Computed values

Compound & Symmetry & System & Functional & Remark & Result & expt. \\
\hline
In4N3P & P3m1 & - & r2SCAN+SOC & - & average DOS within approximately ±0.2 eV of the Fermi level 0.086 states/eV per atom & - \\
Nb5TaAs2P4 & Imm2 & -3% biaxial strain in the (001) plane, other dimensions held & PBEsol & - & strain energy 48.25 meV atom⁻¹; mean in-plane normal stress in the tension-positive convention -17.15 GPa & - \\
CuAg2AsS4 & I-4 & - & mTASK & - & computed E_g^dir 1.056 eV & - \\
ScBr2I & C2/m & - & sX-LDA & - & electron effective mass m* 0.90 m_e & - \\
NbBe5O6 & C2/m & - & HISS & doubtful: a missing or small moment may come from starting with too little spin, or none & computed E_g 0.00 eV & - \\
SnZnZr & P63/mmc & - & MACE-MPA-0 (machine-learned potential) & doubtful: it relaxed to a cell whose proportions differ from the given one's by over 8%; without LO-TO splitting & highest phonon wavenumber at q = 0 (without LO–TO splitting) 225 1/cm & - \\
Nb4Ta & I4/m & - & PBEsol & - & elastic modulus C33 270.3 GPa; elastic modulus C44 27.54 GPa; Poisson's ratio (Hill) 0.402; speed of sound (longitudinal, polycrystalline) 4.782 km/s; shear sound speed (polycrystalline) 1.933 km/s; θ_D from elastic constants 250.8 K & Nb0.8Ta0.2 (alloy, Im-3m): Debye temperature = 257 K (calorimetric, low-temperature specific heat) \\
Al7P2As3Sb2 & R3m & -1.5% biaxial strain in the (10-10) plane & PBEsol+D3(BJ) & doubtful: the gap is so narrow that the bands may be crossed or inverted & computed E_g^dir 0.434 eV & - \\
strontium pyrotantalate (Sr2Ta2O7) & Cmcm & at 20 GPa & r2SCAN & - & length of lattice vector a 3.879 Å; lattice constant b 25.13 Å; length of lattice vector c 5.502 Å; D_calc 8.037 g cm⁻³; average nearest-neighbor distance ⟨d_NN⟩ 1.986 Å & Sr2Ta2O7 (Cmcm): a = 3.938, b = 27.199, c = 5.693 Å (on the paper's own axes) \\
Be2PbSiP4 & I-4 & - & LDA & doubtful: it includes the strain energy of another functional's geometry & formation energy from the elements -0.18 eV per atom & - \\
lanthanum yttriate (LaYO3) & C2/m & - & HISS & - & computed E_g 6.20 eV & - \\
SnVO2 & R-3m & - & HISS & - & average DOS within approximately ±0.2 eV of the Fermi level 0.097 states/eV per atom; spin polarisation near the Fermi level 2.85 %; maximum local spin moment 1.702 μB & - \\